Calculated properties

1. ordered MgS0.2Se0.8 (R3m): PET-OMat-S (machine-learned potential) (remark: without LO-TO splitting) highest-frequency Γ mode without LO–TO splitting 363 cm^-1
2. MgCaSe2 (C2/m): DFT (LDA) (remark: doubtful: the cell and its end members may not have kept one structure) enthalpy of mixing ΔH_mix from the P63mc end members MgSe and CaSe 27.57 meV per atom
3. CaO, biaxial ε_∥ = -3%, (111) plane: DD-RSH-CAM theoretical min. direct gap 7.293 eV [lab value: unstrained CaO (NaCl structure, Fm-3m): smallest direct gap 6.88 eV (2 K, at X)]
4. CuPtBa2 (R3m): optPBE-vdW lowest zone-centre optic mode frequency (negative when imaginary) 54.45 cm^-1
5. Zr4CO3 (P2/m), constrained to the Zr4CN3 lattice: hybrid DFT (HSE06) theoretical energy band gap 0.00 eV
6. B5N3P2 (Imm2): DFT (r2SCAN) direction-averaged hole mass m_h (harmonic mean) 0.356 mₑ, median photon energy hν for optical transitions 8.112 eV
7. ordered W0.75Mo0.25SO (Pm), uniaxial strain ε = -1% along [100]: r2SCAN+D3(BJ) largest W–ligand distance in the first coordination shell 2.067 Å, strain averaged over the two transverse directions 0.253 %
8. CaPbScIn (F-43m): optB88-vdW stiffness matrix element C44 21.91 GPa, Poisson's ratio (Hill) 0.394
9. Ge3Pb2C3 (Fmm2): MACE-MPA-0 (machine-learned potential) Hill-averaged shear modulus G_H 31.39 GPa, Hill-averaged Young's modulus 83.59 GPa, Poisson's ratio (Hill) 0.332, polycrystalline longitudinal sound velocity 3.944 km/s, aggregate shear-wave velocity V_S 1.979 km/s, Debye characteristic temperature from elastic data 255.5 K
10. CGe2Si5 (P3m1): MACE-MPA-0 (machine-learned potential) lowest zone-centre optic mode frequency (negative when imaginary) 73.43 cm^-1
11. 2H-WSe2 (P6_3/mmc), shear strain of +6.75% between the [1-100] and [11-20] directions: rVV10 lowest zone-centre optic mode frequency (negative when imaginary) 19.67 cm^-1
12. SnCdCu2Se3Te (Cm): LAK (remark: doubtful: it includes the strain energy of another functional's geometry) E_f -0.43 eV per atom
13. Ca6SnPbNF (F-43m): SevenNet-0 (machine-learned potential) K_0 42 GPa
14. FeNb5 (P4/mmm), biaxial ε_∥ = +1.6%, (001) plane: r2SCAN+rVV10 volume 17.1 Å³/atom
15. TiTe2 (Cm): HSE06+D3(BJ) DOS within ~0.4 eV of E_F 0.359 states/eV per atom
16. GaMg3Sr (Cmcm): optB86b-vdW DOS within ~0.4 eV of E_F 0.570 states/eV per atom
17. AlPt2HfCa (I-4m2): DFT-PBEsol K_0 115 GPa
18. zinc-blende AlN: DFT (r2SCAN) largest normal-mode wavenumber at the simulation cell's Brillouin-zone center 727.7 cm^-1
19. AlBAs2 (P-4m2), uniaxial strain ε = -0.8% along [001]: rMGGAC theoretical min. direct gap 1.417 eV
20. C2H2O4 (P21/c): PBEsol+D3 volume 8.5 Å³/atom [lab value: volume 9.77 Å³/atom (264 K, diffraction)]
21. CsHF (C2/m), P = 4.5 GPa: DD-RSH-CAM theoretical min. direct gap 10.46 eV
22. In4Sb3P (Cm): DFT-PBEsol Hill-averaged shear modulus G_H 21.32 GPa, Hill-averaged Young's modulus 55.48 GPa, Poisson's ratio (Hill) 0.301, H_V (empirical estimate) 3.220 GPa, polycrystalline longitudinal sound velocity 3.682 km/s, aggregate shear-wave velocity V_S 1.964 km/s
23. ordered Hf0.5Zr0.5SiO4 (I-4), biaxial ε_∥ = -2.4%, (001) plane: DFT (r2SCAN) strain perpendicular to the (001) plane 2.360 %
24. ordered Al0.5Ga1.5Se3 (P1): hybrid DFT (HSE06) theoretical min. direct gap 2.097 eV